Computed values

When A15 V₃Si (space group No. 223) is calculated with vdW-DF2, the net magnetic moment μ is 0.00 μB/atom. When tetragonal CeC₂ is calculated with vdW-DF2 (remark: in its own antiferromagnetic order), the net magnetic moment μ is 0.00 μB/atom. We ran revPBE+D3 on GdAlO3 perovskite (space group Pnma) (remark: in its own antiferromagnetic order) and found that its net magnetic moment μ is 0.00 μB/atom. We ran r2SCAN meta-GGA on B2 Co3 Lu1 (space group No. 191) and found that its net magnetic moment μ is 0.05 μB/atom. We ran SCAN on L10 MnPt (remark: in its own antiferromagnetic order) and found that its net magnetic moment μ is 0.00 μB/atom. We ran BLYP on Fe2(SeO3)3 (space group P63/m) (remark: in its own antiferromagnetic order) and found that its net magnetic moment μ is 0.00 μB/atom. We ran rVV10 on O2 Os1 (space group No. 136) and found that its net magnetic moment μ is 0.00 μB/atom. When Heusler Ni₂TiGa is calculated with r²SCANh, the net magnetic moment μ is 0.17 μB/atom. When Ge1 Mn1 P2 (space group No. 122) is calculated with PBE+U (remark: in its own antiferromagnetic order), the net magnetic moment μ is 0.00 μB/atom. When Cl1 O1 Ti1 (space group No. 59) is calculated with BLYP (remark: it relaxed far from the starting structure; in its own antiferromagnetic order), the net magnetic moment μ is 0.00 μB/atom. When Br3 Mo1 (space group No. 59) is calculated with revTPSS (remark: it relaxed far from the starting structure; in its own antiferromagnetic order), the net magnetic moment μ is 0.00 μB/atom. When C14 ScMn2 (space group P63/mmc) is calculated with r²SCANh, the net magnetic moment μ is 0.01 μB/atom. Experiment gives FeNi3 (Pm-3m) a saturation moment per atom of 1.22 μB (single crystal, 300 K, atomically ordered, volume magnetization). We ran rVV10 on L12 FeNi3 (space group Pm-3m) and found that its net magnetic moment μ is 1.20 μB/atom. We ran vdW-DF3-opt2 on NbFeSb half-Heusler and found that its net magnetic moment μ is 0.00 μB/atom. We ran r²SCAN+D3 on cubic elpasolite Cs₂KMnF₆ and found that its net magnetic moment μ is 0.40 μB/atom. As measured, Rh2MnSn (Fm-3m) has a saturation moment per atom of 0.775 μB (L2_1). We ran BEEF-vdW on L21 Rh₂MnSn (remark: in its own antiferromagnetic order) and found that its net magnetic moment μ is 0.00 μB/atom. As measured, CrCl3 (rhombohedral low-temperature phase, R-3) has a saturation moment per atom of 0.75 μB (in a saturating field, 2 K, magnetization). We ran B3LYP on CrCl3 (space group C2/m) (remark: it relaxed far from the starting structure) and found that its net magnetic moment μ is 0.75 μB/atom. When I5 La1 O16 V1 (space group No. 14) is calculated with RPBE, the net magnetic moment μ is 0.04 μB/atom. When alpha-NiS (space group P63/mmc) is calculated with HSE06 hybrid DFT (remark: in its own antiferromagnetic order), the net magnetic moment μ is 0.00 μB/atom. When Mn15Si26 (space group I-42d) is calculated with r2SCAN meta-GGA (remark: in its own antiferromagnetic order), the net magnetic moment μ is 0.00 μB/atom. We ran BEEF-vdW on Co1 Sc2 (space group No. 140) and found that its net magnetic moment μ is 0.00 μB/atom. We ran r²SCAN+rVV10 on cubic Laves phase HfZn₂ and found that its net magnetic moment μ is 0.34 μB/atom. We ran SCAN on CsOs2O6 (space group Fd-3m) (remark: in its own antiferromagnetic order) and found that its net magnetic moment μ is 0.00 μB/atom. When C15 ZrCr2 (space group Fd-3m) is calculated with vdW-DF-cx, the net magnetic moment μ is 0.00 μB/atom. As measured, B2 Nd3 Ni13 (phase not stated) has a saturation moment per atom of 0.381 μB (4.2 K, at 9 T). We ran HSE06+D3 on B2 Nd3 Ni13 (space group No. 191) (remark: in its own antiferromagnetic order; 4f moments left out) and found that its net magnetic moment μ is 0.00 μB/atom. When Li2EuGeS4 (space group I-42m) is calculated with r²SCAN+rVV10 (remark: in its own antiferromagnetic order), the net magnetic moment μ is 0.00 μB/atom. We ran r²SCAN+rVV10 on La5 Si3 (space group No. 140) and found that its net magnetic moment μ is 0.11 μB/atom. We ran optB86b-vdW on θ-Fe₄Al₁₃ (space group No. 12) and found that its net magnetic moment μ is 0.00 μB/atom. As measured, CaIrO3 (Cmcm) has a saturation moment per atom of 0.008 μB (polycrystal, 5 K, SQUID magnetometry). We ran DFT-LDA on post-perovskite CaIrO₃ and found that its net magnetic moment μ is 0.00 μB/atom. When Ho (P63/mmc) is measured, the saturation moment per atom is 10.34 μB (magnetization). When hcp Ho (space group P63/mmc) is calculated with RPBE (remark: 4f moments left out), the net magnetic moment μ is 0.00 μB/atom. When MnNiSb (F-43m) is measured, the saturation moment per atom is 1.33 μB (C1_b half-Heusler). We ran r²SCANh on half-Heusler MnNiSb (space group F-43m) and found that its net magnetic moment μ is 1.36 μB/atom. When YBCO (Ba2YCu3O7) is calculated with revPBE+D3, the net magnetic moment μ is 0.00 μB/atom.